[rVV10] CAl4Cl6O [R3m]: unit-cell edge length a = 12.44 Å, lattice parameter c = 6.978 Å, mass density = 1.858 g cm⁻³, ⟨d_NN⟩ = 1.969 Å
[DFT (r2SCAN)] ordered Hf0.25Zr0.25Ti1.5Mn [I4/mmm], P = 5 GPa: unit-cell edge length a = 4.222 Å, lattice parameter c = 19.98 Å, mass density = 7.242 g cm⁻³, ⟨d_NN⟩ = 2.589 Å, shortest Mn–neighbor distance in the first coordination shell = 2.489 Å, maximum distance from Mn to its first-shell neighbors = 2.593 Å
[DFT (r2SCAN)] LaPdCuZn [R3m]: unit-cell edge length a = 4.359 Å, lattice parameter c = 14.62 Å, mass density = 7.752 g cm⁻³, ⟨d_NN⟩ = 2.667 Å
[DFT (r2SCAN)] Sn5Mg2S5Se2 [R3m], (10-10)-plane biaxial strain: -2.4%: unit-cell edge length a = 4.068 Å, lattice parameter c = 68.50 Å, mass density = 4.993 g cm⁻³, ⟨d_NN⟩ = 2.787 Å, shortest Sn–neighbor distance in the first coordination shell = 2.839 Å, maximum distance from Sn to its first-shell neighbors = 2.950 Å
[DFT (PBEsol)] CaAgBi2 [P4/nmm]: unit-cell edge length a = 4.602 Å, lattice parameter c = 9.864 Å, mass density = 8.996 g cm⁻³, ⟨d_NN⟩ = 3.106 Å
[DFT (r2SCAN)] Ga2Ca2O5 [Ima2], (001)-plane biaxial strain: -2%: unit-cell edge length a = 14.33 Å, cell parameter along the b axis = 5.477 Å, lattice parameter c = 5.446 Å, mass density = 4.656 g cm⁻³, ⟨d_NN⟩ = 1.962 Å, shortest Ca–neighbor distance in the first coordination shell = 2.277 Å
[DFT (r2SCAN)] Rb2K2CdBi2 [R-3m]: unit-cell edge length a = 6.308 Å, lattice parameter c = 30.10 Å, mass density = 3.744 g cm⁻³, ⟨d_NN⟩ = 3.284 Å, shortest Cd–neighbor distance in the first coordination shell = 2.743 Å, maximum distance from Cd to its first-shell neighbors = 2.743 Å
[DFT (r2SCAN)] K2OsBr6 [Fm-3m], +1% uniaxial strain along [111]: unit-cell edge length a = 10.37 Å, mass density = 4.462 g cm⁻³, ⟨d_NN⟩ = 2.749 Å, shortest Os–neighbor distance in the first coordination shell = 2.491 Å, maximum distance from Os to its first-shell neighbors = 2.491 Å, average lateral strain = -0.228 % [experiment: unstrained K2OsBr6 (Fm-3m): a = 10.319 Å (single crystal, 250 K, single-crystal X-ray diffraction)]
[DFT (r2SCAN)] RuCr2 [Fd-3m], P = 4.5 GPa: unit-cell edge length a = 6.574 Å, mass density = 9.588 g cm⁻³, ⟨d_NN⟩ = 2.458 Å, shortest Ru–neighbor distance in the first coordination shell = 2.725 Å, maximum distance from Ru to its first-shell neighbors = 2.847 Å, ΔV/V = -1.472 %
[DFT (r2SCAN)] Sc2Nb2Fe2SiGe3 [Cm], +1.5% biaxial strain in the (100) plane: unit-cell edge length a = 9.904 Å, cell parameter along the b axis = 3.870 Å, lattice parameter c = 9.564 Å, mass density = 6.533 g cm⁻³, ⟨d_NN⟩ = 2.457 Å, shortest Si–neighbor distance in the first coordination shell = 2.243 Å
[r²SCAN+D3(BJ)] vanadium(III) bromide (VBr3) [C2/m], ferromagnetic order: unit-cell edge length a = 6.371 Å, cell parameter along the b axis = 11.05 Å, lattice parameter c = 6.492 Å, mass density = 4.459 g cm⁻³, ⟨d_NN⟩ = 2.535 Å, β angle of the conventional unit cell = 108.7 ° [experiment: VBr3 (R-3): density = 4.2 g/cm³ (293 K, pyknometry)]
[hybrid DFT (HSE06)] ordered W0.75Mo0.25O3 [I4mm], P = 6 GPa: unit-cell edge length a = 7.420 Å, lattice parameter c = 7.799 Å, mass density = 6.493 g cm⁻³, ⟨d_NN⟩ = 1.800 Å, shortest Mo–neighbor distance in the first coordination shell = 1.703 Å, maximum distance from Mo to its first-shell neighbors = 1.869 Å
[r²SCAN+D3(BJ)] C14H4S12 [P-1], P = 6 GPa: unit-cell edge length a = 5.772 Å, cell parameter along the b axis = 5.958 Å, lattice parameter c = 11.09 Å, mass density = 2.521 g cm⁻³, ⟨d_NN⟩ = 1.431 Å, shortest C–neighbor distance in the first coordination shell = 1.080 Å
[DFT (PBEsol)] GdBaS2 [R-3m], (0001)-plane biaxial strain: -1.2%: unit-cell edge length a = 4.041 Å, lattice parameter c = 21.32 Å, mass density = 5.929 g cm⁻³, ⟨d_NN⟩ = 2.863 Å, shortest Gd–neighbor distance in the first coordination shell = 2.786 Å, maximum distance from Gd to its first-shell neighbors = 2.786 Å
[DFT (r2SCAN)] Au2IrMg3 [P4/mmm]: unit-cell edge length a = 3.134 Å, lattice parameter c = 10.06 Å, mass density = 11.07 g cm⁻³, ⟨d_NN⟩ = 2.753 Å
[DFT (r2SCAN)] CoIr2Nb [Cmcm]: unit-cell edge length a = 5.457 Å, cell parameter along the b axis = 9.369 Å, lattice parameter c = 4.359 Å, mass density = 15.98 g cm⁻³, ⟨d_NN⟩ = 2.647 Å, shortest interatomic distance involving Ir = 2.639 Å
[r²SCAN+D3(BJ)] tin(IV) selenide (SnSe2) [R-3m]: unit-cell edge length a = 3.825 Å, lattice parameter c = 18.99 Å, mass density = 5.730 g cm⁻³, ⟨d_NN⟩ = 2.711 Å [experiment: SnSe2 (trigonal, P-3m1): density = 6.01 g/cm³]
[DFT (PBE)] Mn11VB2C2 [Amm2]: unit-cell edge length a = 13.12 Å, cell parameter along the b axis = 2.770 Å, lattice parameter c = 8.323 Å
[hybrid DFT (HSE06)] ordered Sr0.5Ca0.5Ti2O5 [P1], (100)-plane biaxial strain: -1%: unit-cell edge length a = 5.708 Å, cell parameter along the b axis = 5.652 Å, lattice parameter c = 7.287 Å, mass density = 3.860 g cm⁻³, ⟨d_NN⟩ = 1.869 Å, shortest Ti–neighbor distance in the first coordination shell = 1.777 Å
[DFT (r2SCAN)] Pd5Pt2Co [I4/mmm], ferromagnetic order: unit-cell edge length a = 3.869 Å, lattice parameter c = 15.70 Å, mass density = 13.87 g cm⁻³, ⟨d_NN⟩ = 2.714 Å
[DFT (r2SCAN)] Ni3Pt4Mo [I4/mmm], P = 1.5 GPa: unit-cell edge length a = 3.831 Å, lattice parameter c = 14.71 Å, mass density = 16.19 g cm⁻³, ⟨d_NN⟩ = 2.630 Å, shortest Pt–neighbor distance in the first coordination shell = 2.617 Å, maximum distance from Pt to its first-shell neighbors = 2.709 Å
[DFT (r2SCAN)] Co2Cu5Ni5 [C2/m]: unit-cell edge length a = 10.60 Å, cell parameter along the b axis = 3.453 Å, lattice parameter c = 8.013 Å, mass density = 9.210 g cm⁻³, ⟨d_NN⟩ = 2.459 Å, β angle of the conventional unit cell = 116.3 °
[DFT (r2SCAN)] Cu8Ge [I4/mmm], +1% biaxial strain in the (001) plane: unit-cell edge length a = 7.691 Å, lattice parameter c = 3.632 Å, mass density = 8.980 g cm⁻³, ⟨d_NN⟩ = 2.540 Å, shortest Ge–neighbor distance in the first coordination shell = 2.578 Å, maximum distance from Ge to its first-shell neighbors = 2.582 Å
[DFT (r2SCAN)] bismuth triselenide (Bi2Se3) [R-3m], P = 2 GPa: unit-cell edge length a = 4.098 Å, lattice parameter c = 27.46 Å, mass density = 8.170 g cm⁻³, ⟨d_NN⟩ = 2.886 Å [experiment: Bi2Se3 (R-3m) at ambient pressure: density = 7.27 g/cm³ (solid at its melting point); Bi2Se3 (tetradymite, R-3m) at ambient pressure: a = 4.14, c = 28.7 Å (298 K)]